Computed values

Ca2ScZrAs4 (calcium scandium zirconium arsenide) (P2/m, #10) was studied in r2SCAN, where its compression modulus equals 72 GPa.
Ti3InO (titanium indium oxide) (Cmcm, #63) was studied in r2SCAN, where its compression modulus equals 141 GPa.
CoGe (cobalt germanide) (P63/mmc, #194) was studied in r2SCAN, where its compression modulus equals 172 GPa.
Within r²SCAN+U, ZrV3O9 (zirconium vanadium oxide) (Cc, #9) is found to have a compression modulus of 35 GPa.
Within r²SCAN+U, spinel Co3O4 is found to have a compression modulus of 220 GPa. Measurements on it find a bulk modulus of 190.5 GPa (polycrystal, 295 K, resonant ultrasound spectroscopy).
Y4BiAs3 (yttrium bismuth arsenide) (P63/mmc, #194) was studied in r²SCAN+rVV10, where its compression modulus equals 77 GPa.
Ca2Ni3PtSi4 (P-4m2) was studied in r2SCAN, where its compression modulus equals 125 GPa.
Within r2SCAN, CaPd4Al3 intermetallic (R-3m, #166) is found to have a compression modulus of 87 GPa.
Within r2SCAN, La2Ga6Sn intermetallic (P-3m1, #164) is found to have a compression modulus of 68 GPa.
Within r2SCAN, ZnSc2GeO6 (R3, #146) is found to have a compression modulus of 153 GPa.
Sr2H3I (P-3m1, #164) was studied in r2SCAN, where its compression modulus equals 35 GPa.
Cu5AuZn4 intermetallic (P4/mmm, #123) was studied in r2SCAN, where its compression modulus equals 140 GPa.
Within r2SCAN, Co5Ir2 (C2/m) is found to have a compression modulus of 226 GPa.
Ti2Te3 (R-3) was studied in r²SCAN+rVV10, where its compression modulus equals 52 GPa.
K2CuSb (potassium copper antimonide) (Cmcm, #63) was studied in r²SCAN+rVV10, where its compression modulus equals 21 GPa.
Within r2SCAN, Pr3AsS5Cl2 (Cc) is found to have a compression modulus of 57 GPa.